How well do first-principles methods describe rutile GeO2?

### Volume
| source | value | notes |
|---|---|---|
| GGA-PBE | 9.761 Å³/atom | calculated |
| PET-OMAD-S (machine-learned potential) | 9.418 Å³/atom | calculated |
| BLYP | 10.04 Å³/atom | calculated |
| RPBE | 10 Å³/atom | calculated |
| PBE0 | 9.27 Å³/atom | calculated |
| GGA-PBEsol | 9.426 Å³/atom | calculated |
| PBE+U | 9.741 Å³/atom | calculated |
| MACE-MPA-0+D3(BJ) (machine-learned potential) | 9.563 Å³/atom | calculated |
| HSE | 9.27 Å³/atom | calculated |
| r²SCAN | 9.341 Å³/atom | calculated |
| r2SCAN0 | 9.05 Å³/atom | calculated |
| AFQMC on the volume (with the RPA's size correction and r2SCAN's curve) | 9.3 Å³/atom | calculated |
| HSE12s | 9.081 Å³/atom | calculated |
| r2SCAN+D3(BJ) | 9.239 Å³/atom | calculated |
| measured | 9.20 Å³/atom | diffraction |
| measured | 9.21 Å³/atom | diffraction |
| measured | 9.22 Å³/atom | diffraction |
| measured | 9.23 Å³/atom | diffraction |

### Density
| source | value | notes |
|---|---|---|
| r2SCAN+rVV10 | 6.26 g/cm³ | calculated |
| r2SCAN0 | 6.4 g/cm³ | calculated |
| HSE | 6.25 g/cm³ | calculated |
| GGA-PBE | 5.938 g/cm³ | calculated |
| r²SCAN | 6.22 g/cm³ | calculated |
| r2SCANh | 6.3 g/cm³ | calculated |
| B3LYP | 6.08 g/cm³ | calculated |
| DFT-LDA | 6.296 g/cm³ | calculated |
| r2SCAN+U | 6.22 g/cm³ | calculated |
| SCAN | 6.2 g/cm³ | calculated |
| PBE0 | 6.25 g/cm³ | calculated |
| GGA-PBEsol | 6.144 g/cm³ | calculated |
| measured | 6.239 g/cm³ | tetragonal, 298 K |
| measured | 6.277 g/cm³ | rutile |